Ba(IO3)2·H2O (P-1): theory against experiment

Volume: calculated: r²SCAN+rVV10 14.49 Å³/atom; r²SCAN 14.98 Å³/atom | expt.: 14.71 Å³/atom (diffraction)